- hexagonal zinc metatitanate(10$\bar{1}$1) slab, 4.2 Å slab: DFT-PBEsol electron affinity χ 3.44 eV
- HgAl2S4 (space group I-4), Ge substituting for Al (site 2 of 2), 1 in 16: PBEsol+D3(BJ) (remark: doubtful: it includes the strain energy of another functional's geometry) substitution energy E$_{sub}$ 2.86 eV
- HfPdSb (space group Pnma), (010) surface, 8.7 Å film: DFT-r2SCAN density of states N(E) averaged over approximately E$_{F}$ ± 0.2 eV 0.594 states/eV per atom
- TaIrZn2 (space group F-43m), Al substituting for Zn (next to 4 Ir and 4 Zn), 1 in 16: DFT-PBEsol substitution energy E$_{sub}$ -0.56 eV
- BaRhSbO$_{6}$ (space group P312, No. 149), substitutional sulfur impurity at the oxygen site ($\mathrm{S_{O}}$), 16.7% S doping: optB88-vdW total spin magnetic moment of the cell 2 Bohr magnetons, largest local magnetic moment (spin contribution) 0.863 Bohr magnetons
- Mg$_{3}$MnN$_{3}$ (space group Cmcm, No. 63), substitutional carbon impurity at the nitrogen site ($\mathrm{C_{N}}$) (6-fold site), site fraction 1/12: DD-PBE0 calculated widest DOS gap near the Fermi level E$_{F}$ 1.126 eV, calculated HOMO-LUMO gap 1.126 eV, total spin magnetic moment of the cell 1 Bohr magnetons, largest local magnetic moment (spin contribution) 1.682 Bohr magnetons
- InAl$_{5}$PAs$_{5}$ (space group P3m1, No. 156), substitutional cadmium impurity at the indium site ($\mathrm{Cd_{In}}$), site fraction 1/4: DFT-PBEsol (remark: doubtful: the moment doesn't fit the electron count, so bands are partly filled on this k-mesh) calculated widest DOS gap near the Fermi level E$_{F}$ 0.783 eV, calculated HOMO-LUMO gap 0.000 eV
- SrPb$_{3}$ (space group Pm$\bar{3}$m, No. 221): SCAN atomic volume 30.9 Å^3/atom [measured: SrPb3 (P4/mmm): volume 30.84 Å³/atom (diffraction)]